DFT results

Within BLYP, alpha-MoNiO<sub>4</sub> (C2/m) (biaxially strained by +0.8% in the (100) plane) is found to have a largest local spin magnetic moment μ<sub>spin</sub> of 1.536 Bohr magnetons. In the lab, unstrained MoNiO4 (C2/m) shows an ordered moment of 1.45 μB (for Ni, 1.5 K, neutron powder diffraction).
Au3TeF8 (C222) was studied in r2SCAN-L (remark: doubtful: it includes the strain energy of another functional's geometry), where its formation enthalpy equals -1.1 eV per atom.
Within HSE06, Mn<sub>3</sub>CrMo<sub>2</sub> (R-3m) is found to have a calculated electronic band gap of 0.0 eV.
Within SCAN+rVV10, CsNaMgCdBi2 (Pmm2) is found to have a near-Fermi-level density of states (DOS, window half-width ≈ 0.2 eV) of 0.064 states/eV per atom.
BiInZr<sub>4</sub> (Cmmm) was studied in HSE06, where its calculated electronic band gap equals 0.0 eV.
GaMnZr<sub>2</sub>Hf<sub>3</sub>Sb<sub>2</sub> (Amm2) (ferromagnetic order) was studied in PBEsol, where its formation enthalpy equals -0.4 eV per atom.
SrMnGa3 (Pm-3m) was studied in PBEsol, where its Hill-averaged shear modulus G<sub>H</sub> equals 38.72 GPa, its E<sub>VRH</sub> equals 97.77 GPa, its largest local spin magnetic moment μ<sub>spin</sub> equals 1.158 Bohr magnetons, its polycrystalline Poisson's ratio ν (Hill average) equals 0.263, its polycrystalline P-wave velocity equals 4.536 km/s and its speed of sound (shear waves, polycrystal) equals 2.574 km/s.
monoclinic HfO2 (P21/c) (-2.25% biaxial strain in the (001) plane) was studied in PBEsol, where its electron effective mass m* equals 1.21 m0.
Within rMS-RPBEl, CoRuAgCu (Pmm2) is found to have a net spin moment of 0.6 μB per atom.
InCuCo<sub>4</sub> (F-43m) was studied in MACE-MPA-0 (machine-learned potential), where its cell volume per atom equals 13 Å^3/atom.
LuTaO4 (Cmc21) was studied in HSE06, where its calculated minimum direct energy gap equals 5.351 eV.
Within HSE06, MnAl<sub>2</sub>Mg<sub>2</sub>S<sub>6</sub> (C2/m) is found to have a net spin moment of 0.5 μB per atom.
Within SCAN+rVV10, InAlB2P4 (P3m1) is found to have a cell volume per atom of 17 Å^3/atom.
Within rVV10, In<sub>2</sub>Sb<sub>4</sub>N<sub>3</sub>P<sub>3</sub> (P3m1) is found to have a formation enthalpy of 0.3 eV per atom.
SnLa<sub>2</sub>Br<sub>2</sub> (R-3m) (biaxially strained by +2% in the (0001) plane) was studied in HSE06+D3, where its a equals 4.639 angstrom, its lattice parameter c equals 29.82 angstrom, its crystal density equals 4.987 g/cm3, its mean nearest-neighbor separation equals 3.148 angstrom, its smallest first-neighbour distance of lanthanum equals 3.130 angstrom and its largest La–ligand distance in the first coordination shell equals 3.222 angstrom.
beta-TeO<sub>2</sub> (Pbca) (uniaxial strain ∥ [001]: +0.8%) was studied in HSE06+D3, where its calculated minimum direct energy gap equals 3.460 eV. Experiment gives unstrained TeO2 (Pbca) an optical gap of 3.7 eV (optical absorption).